8H-SiC was studied in derived from evGW0 from r2SCAN and from G0W0@r2SCAN, where its Eg(evGW0) − Eg(G0W0) equals 0.07 eV.
CoPaO4 [I41/amd] was studied in r2SCAN, where its volume equals 13 A^3/atom.
Within PBEsol+DMFT at 600 K, paramagnetic, CrHoTeO6 [P-31c] (remark: 4f moments left out; 4f levels left out) is found to have a largest DMFT instantaneous on-site magnetic moment (z component) of 3.07 μB, a largest long-time local moment (z component, paramagnetic DMFT) of 2.90 μB and a DMFT band gap in the paramagnetic phase of 2.6 eV.
Within r2SCAN+rVV10, Mg5P2Te2 [P-4m2] is found to have a magnetic moment of 0.0 μB/atom.
SnGa2HgAs4 [I-4] was studied in r2SCAN+rVV10, where its elastic shear modulus equals 35 GPa and its E equals 89 GPa.
VMnCuI6 [P-1] was studied in r2SCAN+U+rVV10 (remark: the magnetic order is undecided), where its maximum on-site magnetic moment equals 4.55 μB, its Js equals 0.11 T and its energy of the lowest non-ferromagnetic order relative to the ferromagnetic state equals -11.5 meV per magnetic atom.
NbBO4 [I41/amd] was studied in r2SCAN, where its B0 equals 279 GPa.
Mo2TaZr3B2CN3 [Amm2] was studied in r2SCAN, where its calculated density equals 8.82 g/cm3, its energy relative to competing phases equals 45 meV per atom, its cohesive energy Ec equals 7.14 eV per atom and its total density of states (TDOS) at EF equals 0.27 per eV per atom.
Within r2SCAN, a VZrNd2O6(10-1) slab [P21/c] is found to have a surface energy per unit area of 1.5 J m⁻².
Tc2SmSi2 [I4/mmm] (no spin) was studied in r2SCAN, where its volume equals 17 A^3/atom.
Within r2SCAN+U, Fe2MoO6 [Cc] is found to have a largest altermagnetic band splitting of 0.42 eV and an avg. altermagnetic splitting ΔE_avg of 0.112 eV.
MoAl2GaTe6 [P1] was studied in r2SCAN+rVV10, where its enthalpy of formation equals -0.4 eV per atom.
RuAu2O5 [Amm2] was studied in r2SCAN, where its calculated density equals 8.49 g/cm3, its energy relative to competing phases equals 77 meV per atom, its cohesive energy Ec equals 3.88 eV per atom and its total density of states (TDOS) at EF equals 0.21 per eV per atom.
Mo4TaC [I4/mmm] was studied in r2SCAN, where its enthalpy of formation equals -0.2 eV per atom.
a FeTe2(210) slab [Pa-3] was studied in r2SCAN+rVV10, where its surface energy per unit area equals 0.5 J m⁻².
TaOsC [P3] was studied in PBEsol, where its B0 equals 341 GPa.
When Mn2CaAs2 (P-3m1) is measured, the Néel temperature is 62 K (give or take 3, by heat capacity, on a single crystal). Within HSE06 fit to orders, Monte Carlo, Mn2CaAs2 [I4/mmm] (couplings: orders-hse06, transition: Néel, kelvin: 300) (remark: classical, and 851 K with the quantum factor) is found to have a Néel temperature from HSE06 energy mapping of 591 K.
LuNiO3 [P21/c] was studied in r2SCAN+U, where its enthalpy of formation equals -2.5 eV per atom.
CoNb8N9 [P-6m2] was studied in PBEsol, where its elastic shear modulus equals 165 GPa and its E equals 419 GPa.
Within r2SCAN, a CoKO2(110) slab [I-42d] is found to have a surface energy per unit area of 0.6 J m⁻².
BaGeBi2 [I-42d] was studied in r2SCAN+rVV10, where its magnetic moment equals 0.0 μB/atom.
Within HSE06+D3, MgGeO4H2 [P21] is found to have a calculated minimum direct band gap of 5.71 eV, a calculated density of 4.43 g/cm3 and an energy relative to competing phases of 38 meV per atom.
Ru3Mn [Pmmn] (double counting: fixed, bands: pbesol, kelvin: 600) was studied in PBEsol+DMFT at 600 K with a fixed double counting, where its smaller of the magnetic-ion shares of the valence and conduction band edge states in DMFT, taken as 0 when no gap exists or a wide band sets it equals 0.00 %.
Experiment gives MoFeMn2O6 (R3) an ordered moment of 4 μB (for Mn, 10 K, powder neutron diffraction). Within r2SCAN+U, MoFeMn2O6 [R3] (remark: the magnetic order is undecided) is found to have a maximum on-site magnetic moment of 4.09 μB, a Js of 0.63 T and an energy of the lowest non-ferromagnetic order relative to the ferromagnetic state of -94 meV per magnetic atom.